Computed values

compound; symmetry; system; theory; remark; result; lab value
rutile (O2Ti); -; -; DFT (r2SCAN); doubtful: it includes the strain energy of another functional's geometry; formation energy from the elements -3.4 eV atom⁻¹; formation enthalpy -218 kcal/mol (rutile, 298 K)
rhombohedral ordered Ga0.5Al0.5N; R-3m; (0001) plane strained biaxially by -2%; DFT (PBEsol); -; V/N 9 Å3/atom; -
WZ AsIn; -; -2% axial strain in the [1-100] direction; PET-OMAD-S (machine-learned potential); without LO-TO splitting; highest-frequency Γ mode without LO–TO splitting 212 cm-1; AsIn (P63mc): highest zone-centre phonon 217.2 cm⁻¹ (nanostructure, 78 K, Raman scattering)
In3GaN4; Pm; +2% biaxial strain in the (010) plane; GFN1-xTB (tight binding); -; V/N 16 Å3/atom; -
FeTaO4; P21/c; +2.4% uniaxial strain along [100], other dimensions held; PET-OMat-S (machine-learned potential); -; "E(ε) − E(0) 5.528 meV/atom; σ (uniaxial, tension positive) 6.354 GPa"; -
trigonal As3BIn2; P3m1; (0001) plane strained biaxially by +1%; DFT (PBE); -; V/N 25 Å3/atom; -
orthorhombic O4TiW; Cmmm; -; r2SCAN+D3(BJ)-ATM; doubtful: it includes the strain energy of another functional's geometry; formation energy from the elements -2.6 eV atom⁻¹; -
HfZrSiGeTe8; -; sheet, +2% uniaxial strain along a shortest lattice vector; optB88-vdW; -; ionization potential (IP) 4.4 eV; -
hexagonal C2SiTa; P6_3mc; -; SevenNet-0 (machine-learned potential); -; formation energy from the elements -0.1 eV atom⁻¹; -
cubic GaNb3; Pm-3m; -; DFT (PBE); -; formation energy from the elements -0.1 eV atom⁻¹; -
tetragonal Ga3PSb2; I-4m2; -; DFT (r2SCAN); doubtful: it includes the strain energy of another functional's geometry; formation energy from the elements -0.3 eV atom⁻¹; -
trigonal CuO2Zn; P3m1; -; DFT (r2SCAN); -; "total DOS at the Fermi energy 0.617 states/eV per atom; mean Fermi velocity ⟨vF⟩ 2.332 10⁵ m/s"; -
TiSiC2; P3m1; P3m1 order with 38% unlike pairs; PET-OMAD-S (machine-learned potential); -; "G_VRH 79.23 GPa; VRH Young's modulus 207.4 GPa; ω_max(Γ) of the simulation cell 797.8 cm-1; relative energy vs. P63mc ordering -14.26 meV/atom"; -
tetragonal Hf3NbO8; P4/mmm; -; MACE-MPA-0 (machine-learned potential); -; "C44 51.62 GPa; Poisson's ratio (Voigt–Reuss–Hill average) 0.330; isotropic aggregate VP 6.438 km s⁻¹; aggregate shear-wave velocity VS 3.247 km s⁻¹; Debye temperature (elastic) 490.0 K"; -
Pt3NiGe2Si2; Pm; +1.2% uniaxial strain along [010]; DFT (PBE); -; "d_max from Ni to its first coordination shell 3.023 Å; average lateral strain -0.419 %"; -
tetragonal CFe4SnZr2; P4/mmm; -; WC; doubtful: it includes the strain energy of another functional's geometry; formation energy from the elements 0.3 eV atom⁻¹; -
monoclinic GeS2Se2Sn; Pm; uniaxially strained by +2.4% along [001], zero transverse strain; PET-OMAD-S+D3(BJ) (machine-learned potential); -; "E(ε) − E(0) 4.740 meV/atom; σ (uniaxial, tension positive) 2.918 GPa"; -
CoAs2; Pnnm; -; PET-OMat-S (machine-learned potential); -; formation energy from the elements -0.3 eV atom⁻¹; formation enthalpy -22 kcal/mol (marcasite, 298 K)
CsCl-type RuSi; Pm-3m; -; DFT (PBEsol); -; V/N 12 Å3/atom; -
DyMnAl3; P4/mmm; -; DFT (PBE); -; V/N 18 Å3/atom; -
ordered W0.5Mo0.5Se2; -; sheet; DFT (PBEsol); -; average in-plane Young's modulus Y2D 119.5 N/m; -
tetragonal O6PbSrTiZr; P4mm; +1.5% axial strain in the [001] direction; MACE-MPA-0 (machine-learned potential); -; "E(ε) − E(0) 0.570 meV/atom; σ (uniaxial, tension positive) 0.807 GPa"; -
L10 CoPt; -; -; DFT (r2SCAN); -; net magnetization 1.2 Bohr magnetons per atom; net moment 1.2 μB/atom
trigonal As2PbSi; P3m1; -; DFT (PBEsol); -; V/N 27 Å3/atom; -
MnBi; Cmcm; -; revPBE; -; "DOS within ~0.4 eV of EF 0.483 states/eV per atom; spin polarization near EF -5.71 %; largest local magnetic moment (spin contribution) 3.791 Bohr magnetons"; MnBi (low-temperature phase, NiAs type, P63/mmc): ordered moment 4 μB (for Mn, 10 K, neutron diffraction)
low cristobalite (O2Si); -; -1% axial strain in the [110] direction; HSE06@PBE; -; calculated VBM–CBM gap 7.3 eV; O2Si (P3221): optical gap 8.5 eV (the onset of absorption, not the exciton's peak, at 80 K, by optical absorption, on a single crystal)
tetragonal GeO8SiZr2; I-4; -1.2% axial strain in the [001] direction; DFT (PBE); -; conduction-band effective mass 1.62 m0; -
orthorhombic ordered Sn0.25Ge0.75O2; Cmmm; +1.2% axial strain in the [010] direction; DFT (PBEsol); -; V/N 10 Å3/atom; -
cubic B4NP3; P-43m; -; DFT (PBE); -; V/N 10 Å3/atom; -
tetragonal AuCl2Cu; P4/mmm; in the AgCuCl2 lattice; AM05; -; calculated VBM–CBM gap 0.0 eV; -
Ba2RuTaO6; P4/mmm; -; DFT (r2SCAN); doubtful: it includes the strain energy of another functional's geometry; formation energy from the elements -2.7 eV atom⁻¹; -
matlockite-type ClLaO; -; -; DFT (PBE); -; conduction-band effective mass 0.89 m0; -